DFT results

L10 AuCu (P4/mmm)
functional: DFT (LDA)
resistivity times mean free path, ρλ (in the basal plane): 7.979 10⁻¹⁶ Ω m²
resistivity times mean free path, ρλ (along c): 8.817 10⁻¹⁶ Ω m²

rhodium diselenide (RhSe₂) (Pa-3), constrained to the CoSe₂ lattice
functional: DFT-PBEsol
mean distance to the nearest neighbour: 2.374 Å
mean distance from the Rh site to its 6 nearest neighbours: 2.374 Å

cooperite (platinum(II) sulfide), uniaxial [001] strain of +3%
functional: DFT (r2SCAN)
mean transverse strain: -1.378 %

Ag₂CuRu intermetallic (P3m1), constrained to the Ag₂CuAl lattice
functional: rev-vdW-DF2
density of states within about 0.2 eV of the Fermi level: 0.864 states/eV per atom
mean Fermi velocity: 3.736 10⁵ m/s
spin polarisation near the Fermi level: -0.55 %

GaBNP (P3m1), biaxial ε_∥ = +3.6%, (0001) plane
functional: DFT-PBEsol
transverse speed of sound in a polycrystal: 5.080 km/s
elastic Debye temperature: 717.6 K

Mo₂AsB (P-6m2)
functional: DFT-PBEsol
elastic Debye temperature: 557.6 K

ordered Sn₀.₈₇₅Si₀.₁₂₅ (P-43m)
functional: DFT-PBE
density of states within about 0.4 eV of the Fermi level: 0.095 states/eV per atom
energy of mixing from Sn and Si in the Fd-3m structure: 59.58 meV/atom

GaBAs₂ (P-4m2), biaxial ε_∥ = -2%, (001) plane
functional: DFT-PBEsol
strain normal to the (001) plane: 1.392 %

w-boron nitride (P6₃mc), biaxial ε_∥ = -3.6%, (10-10) plane
functional: HSE06@PBE
theoretical band gap: 6.39 eV
experiment: unstrained BN (hexagonal, P63/mmc): band gap 6.4 eV (approximate)

copper gallium telluride (CuGaTe₂) (I-42d), constrained to the CuInTe₂ lattice
functional: DFT-PBEsol
theoretical band gap: 0.00 eV
experiment: unstrained CuGaTe2 (I-42d): band gap 1.2 eV

cubic titanium hydride
functional: DFT-PBEsol
lattice constant a: 4.376 Å
density: 3.954 g/cm³
mean distance to the nearest neighbour: 1.895 Å
shortest distance from Ti to its first shell of neighbours: 1.895 Å
longest distance from Ti to its first shell of neighbours: 1.895 Å
experiment: a = 4.44 Å (fcc), density 3.75 g/cm³ (fcc)

3C-SiC (F-43m), -0.8% uniaxial strain along [110]
functional: GW (G₀W₀@PBE)
theoretical smallest direct gap: 5.549 eV
experiment: unstrained SiC (cubic, F-43m): smallest direct gap 6.0 eV (300 K)

H-phase Ti₂AlC, at p = 15 GPa
functional: DFT-PBEsol
resistivity from phonons at 300 K (in the basal plane): 7.006 μΩ cm
resistivity from phonons at 300 K (along c): 25.36 μΩ cm
electron-phonon coupling constant λ: 0.146
electrons' mean free path at 300 K: 17.61 nm
experiment: Ti2AlC (211 MAX phase, P63/mmc) at ambient pressure: resistivity 36 μΩ cm (300 K); Ti2AlC (P63/mmc) at ambient pressure: resistivity 39 μΩ cm (300 K)

ordered In₀.₂₅Sc₀.₂₅Al₀.₅N (I-4)
functional: DFT-PBEsol
volume: 12.5 Å³ per atom

Li₃La intermetallic (Pm-3m)
functional: AM05
energy of formation: 0.30 eV per atom

D022 TaAl3 (I4/mmm), -1.2% biaxial strain in the (110) plane
functional: DFT-PBEsol
remark: doubtful
resistivity at 300 K: 22.5 μΩ cm
experiment: unstrained TaAl3 (I4/mmm): resistivity 141.9 μΩ cm

rock-salt barium sulfide (Fm-3m), biaxial ε_∥ = -0.5%, (001) plane
functional: r2SCAN+D3(BJ)
remark: doubtful
mean electron mass: 0.42 electron masses

Ruddlesden-Popper barium orthostannate (I4/mmm)
functional: MS2
theoretical band gap: 3.17 eV

SnPb2S2Se (I4/mmm)
functional: PET-OMAD-S (machine-learned potential)
elastic constant C44: 10.67 GPa
Poisson's ratio (Hill average): 0.304
longitudinal speed of sound in a polycrystal: 3.413 km/s
transverse speed of sound in a polycrystal: 1.812 km/s
elastic Debye temperature: 203.8 K

ferroelectric sodium nitrite
functional: PBE+D3
theoretical smallest direct gap: 2.585 eV
experiment: optical gap 3.14 eV (293 K)

zirconium titanium nitride (Zr₂TiN) (P6₃/mmc)
functional: PET-MAD-S 1.6 (machine-learned potential)
shear modulus (Hill average): 70.16 GPa
Young's modulus (Hill average): 176.2 GPa
elastic constant C11: 241.8 GPa
elastic constant C12: 75.31 GPa
elastic constant C13: 58.12 GPa
elastic constant C33: 217.0 GPa

CsCl-type TiRu
functional: DFT (r2SCAN)
volume: 14.4 Å³ per atom
experiment: volume 14.42 Å³/atom (diffraction)

TaBe2 (Fd-3m)
functional: DFT (LDA)
density of states within about 0.2 eV of the Fermi level: 0.672 states/eV per atom

Pd₂AuInSn intermetallic (P3m1)
functional: PET-MAD-S 1.6 (machine-learned potential)
volume: 19.4 Å³ per atom